First-principles data

| Compound | Space group | System | experiment | Method | Theoretical band gap E$_{g}$ [eV] |
|---|---|---|---|---|---|
| WO$_{2}$ | No. 225 | +1% biaxial strain in the (001) plane, other dimensions held | - | DFT-HSE06 | 0.0 |
| Pd3Ga2B | Pmm2 | - | - | HISS+SOC | 0.0 |
| Zn2SnSiSb4 | I-4 | - | - | B3PW91 | 1.1 |
| ZrIrCu | Cmcm | - | - | DFT-r2SCAN | 0.0 |
| Nb$_{6}$Cd$_{3}$Ag | No. 38 | - | - | DFT (LDA) | 0.0 |
| AsS$_{2}$ | No. 12 | - | - | PBEsol+D3(BJ) | 0.4 |
| TaPd$_{2}$ | No. 63 | +0.8% biaxial strain in the (001) plane | - | DFT-PBEsol | 0.0 |
| ordered In$_{0.2}$Ga$_{0.8}$P | No. 160 | +1% uniaxial strain along [0001] | - | HISS | 2.2 |
| Y$_{2}$S$_{2}$Te | No. 164 | - | - | DFT-r2SCAN | 1.9 |
| Rb$_{2}$AgRhH$_{6}$ | No. 164 | - | - | OFR2 | 2.4 |
| MgCu$_{2}$SiS$_{4}$ | No. 31 | +1.5% biaxial strain in the (001) plane, other dimensions held | unstrained MgCu2SiS4 (orthorhombic, Pmn21): band gap 3.2 eV | DFT-HSE06 | 3.0 |
| Ga$_{2}$S$_{2}$Se | No. 9 | - | - | HISS+SOC | 3.4 |
| scheelite-type ScVO4 | I41/a | - | ScVO4 (I41/amd): optical gap 3.49 eV (77 K, lowest band of the luminescence excitation spectrum) | WC | 2.3 |
| ordered LaAlSe$_{1.5}$S$_{0.5}$ | No. 6 | - | - | HISS | 1.8 |
| TiIrGa$_{5}$ | No. 123 | - | - | DFT-HSE06 | 0.0 |
| ZrMoZn$_{4}$ | No. 216 | - | - | DFT (LDA) | 0.0 |
| AlSiS | No. 166 | -0.75% biaxial strain in the (0001) plane | - | DD-PBE0 | 1.4 |
| CrMo$_{4}$ | No. 166 | - | - | DFT-HSE06 | 0.0 |
| VIr | No. 12 | - | - | DFT-HSE06 | 0.0 |
| ordered CdS$_{0.6}$Te$_{0.4}$ | No. 119 | -0.75% uniaxial strain along [001] | CdS0.6Te0.4 (alloy): optical gap 1.54 eV (film, direct allowed transition, Tauc plot) | DFT-HSE06 | 1.4 |
| rock-salt CaTe | Fm-3m | - | optical gap 4.1 eV | DFT-HSE06 | 2.3 |
| RuSe$_{2}$ | No. 58 | - | RuSe2 (pyrite, Pa-3): optical gap 1.0 eV (polycrystal) | DFT-HSE06 | 1.6 |
| B3AlPSb3 | R3m | - | - | HSEsol | 0.0 |
| MgCdSi2SbAs3 | P1 | - | - | DFT-r2SCAN | 1.2 |